DFT results

| Compound | Space group | System | Functional | Remark | Result | measured |
|---|---|---|---|---|---|---|
| YCuAl | P-62m | - | DFT-r2SCAN | doubtful: the cell's symmetry or starting geometry may have kept it from a lower structure | lattice constant a 7.154 Å; lattice parameter c 3.861 Å | a = 7.036, c = 4.03 Å (Fe2P type) |
| Sc2Cu2Zn | P4/mbm | - | DFT-r2SCAN | - | lattice constant a 7.037 Å; lattice parameter c 3.406 Å | - |
| CuSnSb | F-43m | Ni_Cu, sublattice concentration 1/8 | DFT-r2SCAN | - | lattice constant a 6.484 Å; average distance from the dopant site to its 8 nearest neighbors 2.754 Å; relative change in mean atomic volume -1.416 % | - |
| MgIn5Se8 | I-4m2 | - | DFT-r2SCAN | - | lattice constant a 8.092 Å; lattice parameter c 11.45 Å | - |
| Al4PAsSb2 | Pmm2 | S substituting for As, 1 in 4 | DFT-r2SCAN | - | lattice constant a 4.157 Å; unit cell dimension b 8.344 Å; lattice parameter c 5.810 Å; average distance from the dopant site to its 4 nearest neighbors 2.498 Å; relative change in mean atomic volume -0.682 % | - |
| LaAlTa2O8 | Cm | - | DFT-PBEsol | - | lattice constant a 15.03 Å; unit cell dimension b 3.855 Å; lattice parameter c 5.618 Å | - |
| Ga2Al2AsSb3 | C2 | P_As, sublattice concentration 1/4 | DFT-r2SCAN | - | lattice constant a 13.43 Å; unit cell dimension b 6.027 Å; lattice parameter c 6.027 Å; average distance from the dopant site to its 4 nearest neighbors 2.418 Å; relative change in mean atomic volume -0.718 % | - |
| ScZrTe | P4/nmm | In_Sc, sublattice concentration 1/8 | DFT-r2SCAN | - | lattice constant a 4.189 Å; lattice parameter c 7.985 Å; average distance from the dopant site to its 5 nearest neighbors 3.141 Å; relative change in mean atomic volume 2.587 % | - |
| Ni3Zn | Pm-3m | - | DFT-PBEsol | - | lattice constant a 3.523 Å; ρ 9.173 g/cc; average nearest-neighbor distance 2.491 Å; mean interatomic distance between zinc and its 12 nearest neighbouring atoms 2.491 Å | - |
| NbAlC | P4/nmm | - | DFT-r2SCAN | - | lattice constant a 3.170 Å; lattice parameter c 7.801 Å | - |
| In2PAs | P4/mmm | Sb_As, sublattice concentration 1/8 | DFT-r2SCAN | - | lattice constant a 3.972 Å; lattice parameter c 5.629 Å; average distance from the dopant site to its 6 nearest neighbors 2.911 Å; relative change in mean atomic volume 1.732 % | - |
| B8N3P4As | Pmm2 | Al_B (site 1 of 6), sublattice concentration 1/32 | DFT-HSE06 | - | lattice constant a 3.021 Å; unit cell dimension b 6.066 Å; lattice parameter c 8.422 Å; average distance from the dopant site to its 2 nearest neighbors 1.901 Å; relative change in mean atomic volume 1.545 % | - |
| CrAuF6 | R-3 | Ni substituting for Cr, 1 in 4 | DFT-r2SCAN | - | lattice constant a 5.134 Å; lattice parameter c 13.46 Å; average distance from the dopant site to its 6 nearest neighbors 1.977 Å; relative change in mean atomic volume 2.368 % | - |
| Na2NiFeF7 | Imma | Co substituting for Ni, 1 in 4 | DFT-r2SCAN | not the ground state | lattice constant a 7.195 Å; unit cell dimension b 10.26 Å; lattice parameter c 7.455 Å; average distance from the dopant site to its 6 nearest neighbors 1.990 Å; relative change in mean atomic volume 0.424 % | - |
| WCrMn4 | F-43m | Ni_Cr, sublattice concentration 1/4 | DFT-PBEsol | - | lattice constant a 6.499 Å; average distance from the dopant site to its 16 nearest neighbors 2.712 Å; relative change in mean atomic volume -0.269 % | - |
| Ca2PtAu | P4/mmm | In_Au, sublattice concentration 1/8 | DFT-r2SCAN | - | lattice constant a 3.547 Å; lattice parameter c 7.123 Å; average distance from the dopant site to its 8 nearest neighbors 3.197 Å; relative change in mean atomic volume 1.255 % | - |
| Al5As4Sb | Cm | - | DFT-r2SCAN | - | lattice constant a 13.54 Å; unit cell dimension b 4.088 Å; lattice parameter c 10.00 Å | - |
| Zn3In | Cmcm | - | DFT-PBEsol | - | lattice constant a 5.264 Å; unit cell dimension b 12.55 Å; lattice parameter c 4.181 Å; ρ 7.474 g/cc; average nearest-neighbor distance 2.617 Å; shortest nearest-neighbor distance 2.522 Å | - |
| ZrTiSe4 | P2/m | - | r2SCAN+rVV10 | - | lattice constant a 6.113 Å; unit cell dimension b 3.673 Å; lattice parameter c 6.369 Å | - |
| In8TeS3Se4 | Pm | - | r2SCAN+D3(BJ) | - | lattice constant a 6.908 Å; unit cell dimension b 4.007 Å; lattice parameter c 16.98 Å | - |
| Cu8Sn | I4/mmm | - | DFT-r2SCAN | - | lattice constant a 7.799 Å; lattice parameter c 3.724 Å | - |
| Mo2AlC | R3m | Ta substituting for Mo (site 2 of 2), 1 in 14 | DFT-r2SCAN | - | lattice constant a 3.012 Å; lattice parameter c 20.31 Å; average distance from the dopant site to its 3 nearest neighbors 2.135 Å; relative change in mean atomic volume 0.584 % | - |
| Pd3Ag2Al | C2/m | Cd_Al, sublattice concentration 1/6 | DFT-r2SCAN | - | lattice constant a 4.226 Å; unit cell dimension b 12.67 Å; lattice parameter c 6.983 Å; average distance from the dopant site to its 12 nearest neighbors 2.819 Å; relative change in mean atomic volume 1.116 % | - |
| ScV2AlO6 | R3 | Si_Al, sublattice concentration 1/4 | DFT-r2SCAN | - | lattice constant a 5.040 Å; lattice parameter c 13.68 Å; average distance from the dopant site to its 6 nearest neighbors 1.817 Å; relative change in mean atomic volume 0.012 % | - |
| Rb3KAu2Sb2 | Pm | Na substituting for Rb (site 1 of 3), 1 in 12 | DFT-r2SCAN | - | lattice constant a 6.598 Å; unit cell dimension b 6.795 Å; lattice parameter c 6.798 Å; average distance from the dopant site to its 15 nearest neighbors 3.942 Å; relative change in mean atomic volume -1.833 % | - |
| In2Si2O7 | C2/m | Ga_Si, sublattice concentration 1/8 | DFT-HSE06 | - | lattice constant a 6.558 Å; unit cell dimension b 8.752 Å; lattice parameter c 4.796 Å; average distance from the dopant site to its 4 nearest neighbors 1.826 Å; relative change in mean atomic volume 1.683 % | - |
| Pb6Sn2Se2AsTe5 | R3m | middle one of the dopant pairs | DFT-r2SCAN | - | lattice constant a 8.890 Å; lattice parameter c 44.77 Å; d_min(As–As) 6.356 Å | - |
| Pt3Ni2Al | Cmmm | - | DFT-PBEsol | - | lattice constant a 3.857 Å; unit cell dimension b 11.59 Å; lattice parameter c 7.095 Å; ρ 15.28 g/cc; average nearest-neighbor distance 2.589 Å; shortest nearest-neighbor distance 2.573 Å | - |
| AuCr4GaS8 | F-43m | Co_Au, sublattice concentration 1/4 | DFT-PBEsol | not the ground state | lattice constant a 9.913 Å; average distance from the dopant site to its 4 nearest neighbors 2.224 Å; relative change in mean atomic volume -1.090 % | - |
| VNi2Al | P4/mmm | - | DFT-PBEsol | - | lattice constant a 2.640 Å; lattice parameter c 6.669 Å; ρ 6.979 g/cc; average nearest-neighbor distance 2.483 Å; shortest nearest-neighbor distance 2.463 Å | - |
| Y3ScC2Se2 | P3m1 | - | DFT-HSE06 | - | lattice constant a 3.694 Å; lattice parameter c 12.99 Å; ρ 5.341 g/cc; average nearest-neighbor distance 2.581 Å; shortest nearest-neighbor distance 2.443 Å | - |
| monoclinic WP2 | - | - | DFT-r2SCAN | - | lattice constant a 8.483 Å; unit cell dimension b 3.190 Å; lattice parameter c 7.475 Å | a = 8.49, b = 3.162, c = 7.456 Å (alpha, monoclinic OsGe2-type, single crystal, single-crystal X-ray diffraction, on the paper's own axes) |